{"formula": "K3GdF6", "sg": "P21/c", "xc": "PBEsol", "μ_spin(Gd) [μ_B]": 6.77}
{"formula": "GdPd", "sg": "Cmcm, orthorhombic", "xc": "vdW-DF3-opt2", "μ_spin(Gd) [μ_B]": 6.96}
{"formula": "Ba₂GdInTe₅", "sg": "Cmc2₁, orthorhombic", "xc": "vdW-DF-cx", "μ_spin(Gd) [μ_B]": 6.90}
{"formula": "Gd₂CuO₄", "sg": "I4/mmm, tetragonal", "xc": "PBE0", "μ_spin(Gd) [μ_B]": 6.86, "μ_spin(Cu) [μ_B]": 0.66}
{"formula": "GdRh2", "sg": "Fd-3m", "xc": "vdW-DF-cx", "μ_spin(Gd) [μ_B]": 6.97}
{"formula": "GdNi", "sg": "Cmcm, orthorhombic", "xc": "RPBE", "μ_spin(Gd) [μ_B]": 6.99, "μ_spin(Ni) [μ_B]": 0.04, "expt.": "ordered moment 0.12 μB (for Ni, roughly, spin and orbital parts together, opposite to the Gd moments, at 25 K, by x-ray magnetic circular dichroism, on a polycrystal)"}
{"formula": "MgZn2-type GdRu₂", "xc": "HSE06+D3", "μ_spin(Gd) [μ_B]": 7.19, "μ_spin(Ru) [μ_B]": 0.73}
{"formula": "Gd₃Ga₅O₁₂ garnet", "xc": "optB86b-vdW", "μ_spin(Gd) [μ_B]": 6.83}
{"formula": "Gd2O3", "sg": "Ia-3", "xc": "r²SCANh", "μ_spin(Gd) [μ_B]": 6.88}
{"formula": "C15 GdAl₂", "xc": "PBEsol", "μ_spin(Gd) [μ_B]": 7.16}
{"formula": "Ba2GdInSe5", "sg": "Cmc21", "xc": "BEEF-vdW", "μ_spin(Gd) [μ_B]": 6.89}
{"formula": "Ba3Gd2P4S16", "sg": "Pbcn", "xc": "PBE+D3", "μ_spin(Gd) [μ_B]": 6.89}
{"formula": "CsGdCdSe₃", "sg": "Cmcm, orthorhombic", "xc": "LAK", "μ_spin(Gd) [μ_B]": 7.01}
{"formula": "orthorhombic GdScO₃", "xc": "RPBE", "μ_spin(Gd) [μ_B]": 6.80}
{"formula": "GdCd₄O(BO₃)₃", "sg": "Cm, monoclinic", "xc": "AM05", "μ_spin(Gd) [μ_B]": 6.77}
{"formula": "GdB₆", "sg": "Pm3̄m, cubic", "xc": "vdW-DF2", "μ_spin(Gd) [μ_B]": 6.72, "expt.": "ordered moment 6.9 μB (for Gd, neutron diffraction)"}
{"formula": "GdIn₃", "sg": "Pm3̄m, cubic", "xc": "HSEsol", "μ_spin(Gd) [μ_B]": 7.18}
{"formula": "GdAg₂", "sg": "I4/mmm, tetragonal", "xc": "PBEsol", "μ_spin(Gd) [μ_B]": 7.00}
{"formula": "CsGdHgSe₃", "sg": "Cmcm, orthorhombic", "xc": "vdW-DF2", "μ_spin(Gd) [μ_B]": 6.87}
{"formula": "GdPdBi", "sg": "F-43m", "xc": "RPBE", "μ_spin(Gd) [μ_B]": 6.96}
{"formula": "BaGd₂ZnO₅", "sg": "Pnma, orthorhombic", "xc": "HSEsol", "μ_spin(Gd) [μ_B]": 6.87}
{"formula": "perovskite GdMnO₃", "xc": "PBE+D3", "μ_spin(Gd) [μ_B]": 6.76, "μ_spin(Mn) [μ_B]": 3.22}
{"formula": "GdRh", "sg": "Pm-3m", "xc": "PBE0", "μ_spin(Gd) [μ_B]": 7.14, "μ_spin(Rh) [μ_B]": 0.55}
{"formula": "GdPd₃", "sg": "Pm3̄m, cubic", "xc": "r2SCAN", "μ_spin(Gd) [μ_B]": 7.02}